Calculated properties

According to r²SCAN, a Ni_Si center in LaPdGa2Si (#5) (site fraction 1/5) has a length of lattice vector a of 6.007 Å, a length of lattice vector b of 10.44 Å, a c-axis length of 4.240 Å, an average bond length at the dopant site (5 nearest neighbors) of 2.511 Å and a relative variation of the volume per atom of 0.089 %.
At the r²SCAN level, an Au_Mg center (14-fold site) in Ba4Mg3Ag (#123) (site fraction 1/12) shows a length of lattice vector a of 4.233 Å, a c-axis length of 17.41 Å, an average bond length at the dopant site (14 nearest neighbors) of 3.894 Å and a relative variation of the volume per atom of -2.107 %.
At the r²SCAN level, a Mn_Rh center in Ir3Rh2 (#139) (site fraction 1/10) shows a length of lattice vector a of 2.704 Å, a c-axis length of 19.16 Å, an average bond length at the dopant site (12 nearest neighbors) of 2.710 Å and a relative variation of the volume per atom of -0.034 %.
At the r²SCAN level, a Ba_La center in La2Ag3CuAl4 (#21) (site fraction 1/6) shows a length of lattice vector a of 6.310 Å, a length of lattice vector b of 6.293 Å, a c-axis length of 10.64 Å, an average bond length at the dopant site (16 nearest neighbors) of 3.493 Å and a relative variation of the volume per atom of 1.665 %.
According to HSE06, K2PbSnAs2 (P3m1) has a length of lattice vector a of 4.199 Å, a c-axis length of 12.84 Å, a D_calc of 4.694 g/cc, a nearest-neighbor distance averaged over all atoms of 2.943 Å and a shortest interatomic distance of 2.749 Å.
At the r²SCAN level, Zn2Si2P3As (#5) shows a length of lattice vector a of 11.85 Å, a length of lattice vector b of 5.424 Å and a c-axis length of 5.444 Å.
At the r²SCAN level, Se substituting for S (next to 4 Ag and 2 Y) in CaYAgS3 (C2/m) (1 in 18) shows a length of lattice vector a of 17.29 Å, a length of lattice vector b of 3.885 Å, a c-axis length of 8.194 Å, an average bond length at the dopant site (6 nearest neighbors) of 2.738 Å and a relative variation of the volume per atom of 0.792 %.
According to r²SCAN, FeCoPtNi (#119) has a length of lattice vector a of 3.708 Å, a c-axis length of 7.149 Å, a D_calc of 12.45 g/cc, a nearest-neighbor distance averaged over all atoms of 2.575 Å and a shortest interatomic distance of 2.575 Å.
According to r2SCAN+D3(BJ), Nb7S12 (#12) has a length of lattice vector a of 5.747 Å, a length of lattice vector b of 9.955 Å, a c-axis length of 12.43 Å, a D_calc of 4.893 g/cc, a nearest-neighbor distance averaged over all atoms of 2.458 Å and a lattice angle β of the conventional cell of 98.88 deg.
At the r²SCAN level, a Cd_Zn center in CaRhZn (#12) (site fraction 1/12) shows a length of lattice vector a of 9.185 Å, a length of lattice vector b of 5.311 Å, a c-axis length of 5.681 Å, an average bond length at the dopant site (6 nearest neighbors) of 2.735 Å and a relative variation of the volume per atom of 1.264 %.
At the r²SCAN level, a Te_Br center in Sr2CuO2Br (#166) (site fraction 1/4) shows a length of lattice vector a of 4.053 Å, a c-axis length of 28.80 Å, an average bond length at the dopant site (6 nearest neighbors) of 3.292 Å and a relative variation of the volume per atom of 2.208 %.
At the r²SCAN level, trigonal silver fulminate (AgNCO) (R-3) shows a length of lattice vector a of 15.57 Å and a c-axis length of 5.674 Å. In experiments on it, a = 15.427, c = 5.726 Å (trigonal, single crystal, X-ray diffraction).
At the r²SCAN level, a Pt_Ni center (next to 7 Ni and 5 Ti) in Ti2Ni3 (#63) (x_Pt = 8.33%) shows a length of lattice vector a of 13.36 Å, a length of lattice vector b of 4.466 Å, a c-axis length of 4.325 Å, an average bond length at the dopant site (12 nearest neighbors) of 2.661 Å and a relative variation of the volume per atom of 2.281 %.
According to r2SCAN+D3(BJ), Lu substituting for Nb (site 2 of 2) in NbSe2 (P63/mmc) (1 in 12) has a length of lattice vector a of 3.512 Å, a c-axis length of 24.95 Å, an average bond length at the dopant site (6 nearest neighbors) of 2.744 Å and a relative variation of the volume per atom of 2.214 %.
According to PBEsol, CsReF6 (#148) has a length of lattice vector a of 8.045 Å, a c-axis length of 8.049 Å, a D_calc of 4.782 g/cc, a nearest-neighbor distance averaged over all atoms of 2.046 Å and a shortest interatomic distance of 1.893 Å. In experiments on CsReF6 (R-3), a = 7.853 Å (single crystal, 293 K, single-crystal XRD).
According to r²SCAN, ZrNbCo4 (#216) has a length of lattice vector a of 6.859 Å.
According to r²SCAN, Ru substituting for Ir in TiIr2Al (I4/mmm) (1 in 16) has a length of lattice vector a of 4.130 Å, a c-axis length of 6.664 Å, an average bond length at the dopant site (12 nearest neighbors) of 2.741 Å and a relative variation of the volume per atom of -0.192 %.
According to r²SCAN, Ba3Sc2Cu2O5S2 (#139) has a length of lattice vector a of 4.137 Å and a c-axis length of 27.25 Å. In the lab, it shows a = 4.146 Å (powder XRD).
At the r²SCAN level, VPt14Ni (P4/mmm) shows a length of lattice vector a of 5.499 Å and a c-axis length of 7.881 Å.
According to r²SCAN, Zr2NiZn3 (#194) has a length of lattice vector a of 5.121 Å, a c-axis length of 8.269 Å, a D_calc of 7.734 g/cc, a nearest-neighbor distance averaged over all atoms of 2.656 Å and a shortest interatomic distance of 2.534 Å.
At the r²SCAN level, a P_Se center in Cu2HfS2Se (#2) (site fraction 1/4) shows a length of lattice vector a of 3.746 Å, a length of lattice vector b of 6.682 Å, a c-axis length of 9.574 Å, an average bond length at the dopant site (6 nearest neighbors) of 2.529 Å and a relative variation of the volume per atom of -2.111 %.
At the PBEsol level, a Rh_Ir center in EuIrAl4Si2 (#123) (site fraction 1/4) shows a length of lattice vector a of 4.164 Å, a c-axis length of 8.178 Å, an average bond length at the dopant site (8 nearest neighbors) of 2.494 Å and a relative variation of the volume per atom of -0.263 %.
According to r²SCAN, a F_S center (next to 1 Mg, 1 Sc and 2 Ti) in MgScTiS4 (#74) (x_F = 12.5%) has a length of lattice vector a of 7.501 Å, a length of lattice vector b of 7.479 Å, a c-axis length of 10.23 Å, an average bond length at the dopant site (4 nearest neighbors) of 2.649 Å and a relative variation of the volume per atom of -1.397 %.
At the r²SCAN level, BaScAu (P4/nmm) shows a length of lattice vector a of 4.882 Å, a c-axis length of 7.590 Å, a D_calc of 6.963 g/cc, a nearest-neighbor distance averaged over all atoms of 2.993 Å and a shortest interatomic distance of 2.793 Å.
At the r²SCAN level, B2 WMo shows a length of lattice vector a of 3.163 Å.
At the r²SCAN level, GeSi7 (#25) shows a length of lattice vector a of 6.370 Å, a length of lattice vector b of 7.700 Å and a c-axis length of 6.668 Å.
At the r²SCAN level, a P_N center (site 5 of 5) in Sc3In3Ga2N8 (#12) (site fraction 1/24) shows a length of lattice vector a of 10.10 Å, a length of lattice vector b of 4.586 Å, a c-axis length of 9.051 Å, an average bond length at the dopant site (6 nearest neighbors) of 2.446 Å and a relative variation of the volume per atom of 2.787 %.
At the r²SCAN level, a Hf_Ca center in CaPtAl (#129) (site fraction 1/8) shows a length of lattice vector a of 4.187 Å, a c-axis length of 6.956 Å, an average bond length at the dopant site (9 nearest neighbors) of 3.049 Å and a relative variation of the volume per atom of -3.304 %.
At the HSE06 level, a Tl_In center in wolframite InTaO4 (#13) (x_Tl = 25%) shows a length of lattice vector a of 4.864 Å, a length of lattice vector b of 5.827 Å, a c-axis length of 5.181 Å, an average bond length at the dopant site (6 nearest neighbors) of 2.232 Å and a relative variation of the volume per atom of 1.382 %.
At the PBEsol level, a slab cut parallel to the (010) plane of NiYb (~10 Å thick) shows a length of lattice vector a of 5.404 Å, a length of lattice vector b of 7.225 Å, a nearest-neighbor distance averaged over all atoms of 2.540 Å and a vertical distance between the top and bottom atoms of 7.863 Å.
At the r²SCAN level, Hf4NbCN4 (Cm) shows a length of lattice vector a of 5.547 Å, a length of lattice vector b of 3.203 Å and a c-axis length of 13.17 Å.
According to r²SCAN, a C_N center in Ca2IrInN (#123) (site fraction 1/6) has a length of lattice vector a of 5.120 Å, a c-axis length of 3.812 Å, an average bond length at the dopant site (2 nearest neighbors) of 1.877 Å and a relative variation of the volume per atom of 0.394 %.